- tetragonal CsAgI2 (P4/nmm): HSE06 calculated smallest direct gap 3.14 eV, ρ 4.64 g/cm^3, energy relative to competing phases 18 meV per atom
- triclinic Li2NiCoO4 (P-1): r2SCAN+U largest atomic magnetic moment 0.96 Bohr magnetons, Js 0.00 T, min(E_non-FM) − EFM -5 meV per magnetic atom
- tetragonal Ca4P2O (I4/mmm): PBE calculated smallest direct gap 1.49 eV
- orthorhombic SrCoGe (Pnma): r2SCAN net spin moment 0.00 Bohr magnetons per atom
- cubic Cs2SiBr6 (Fm-3m): r2SCAN+rVV10 formation energy from the elements -1.40 eV per atom
- tetragonal Na2PtH2 (I4/mmm), ISPIN = 1: HSE06 calculated energy band gap 0.00 eV
- SrSnN2 (R-3m): r2SCAN+rVV10 shear modulus 83 GPa, tensile modulus 209 GPa
- LaBiTe (Pnma): r2SCAN ρ 7.90 g/cm^3, energy relative to competing phases 50 meV per atom, E_coh per atom 4.20 eV per atom
- orthorhombic Mn4O3 (I222): r2SCAN formation energy from the elements -1.58 eV per atom
- rhombohedral ZnGaTiN3 (R3m): r2SCAN formation energy from the elements -0.87 eV per atom
- NaAlCrF6 (P42nm): r2SCAN+U (remark: the magnetic order is undecided) largest atomic magnetic moment 3.20 Bohr magnetons, Js 0.44 T, min(E_non-FM) − EFM 0.0 meV per magnetic atom
- Rb2Pt3Se4 (Fmmm), element: Rb: PBEsol, harmonic minimum PBEsol ω_opt at Γ (< 0 if imaginary) 48 1/cm, highest Γ-point phonon frequency without LO-TO splitting (PBEsol) 237 1/cm, minimum phonon wavenumber over wave vectors that double the unit cell (DFT-PBEsol, negative when imaginary) 14 1/cm, largest imaginary phonon frequency from PBEsol (shown as negative, 0 if none) 0 1/cm, PBEsol highest phonon frequency ω_max 237 1/cm, average phonon wavenumber in GGA-PBEsol 121 1/cm
- hexagonal Mo2Fe3Si (P63/mmc): r2SCAN volume 12.7 A^3/atom
- trigonal MnFeAl (P3m1): r2SCAN volume 13.2 A^3/atom
- Ta3MnFe2 (P4/mmm): r2SCAN formation energy from the elements -0.07 eV per atom
- orthorhombic FePO4 (C222), compare: structure: LDA DFT-LDA atomic volume 24.49 A^3/atom, LDA formation energy -1.975 eV per atom, largest magnetic moment on any atom from DFT-LDA 3.50 Bohr magnetons [measured: FePO4 (P3121): volume 13.73 Å³/atom (diffraction); FePO4 (phase not stated): formation enthalpy -1297.5 kJ/mol (298 K)]
- Mn4TaS8 (Cm): r2SCAN volume 20.5 A^3/atom
- monoclinic KCaYSe3 (P21/m): r2SCAN+rVV10 ρ 4.03 g/cm^3, energy relative to competing phases 32 meV per atom, E_coh per atom 4.72 eV per atom
- aragonite CaCO3: HSE06 calculated energy band gap 6.21 eV
- rhombohedral IrF6 (R-3): HSE06 largest atomic magnetic moment 1.29 Bohr magnetons, Js 0.00 T, min(E_non-FM) − EFM -1 meV per magnetic atom
- tetragonal LiSrVO4 (I-4): PBEsol volume 13.4 A^3/atom
- orthorhombic ScWB3 (Cmcm): r2SCAN K0 263 GPa
- L12 UAl3: PBE largest atomic magnetic moment 2.04 Bohr magnetons, Js 0.00 T, absolute spin polarisation at the Fermi level 0.0 %, min(E_non-FM) − EFM -86 meV per magnetic atom
- Li2TcCl6 (R-3): r2SCAN largest atomic magnetic moment 2.09 Bohr magnetons, Js 0.00 T, min(E_non-FM) − EFM -5 meV per magnetic atom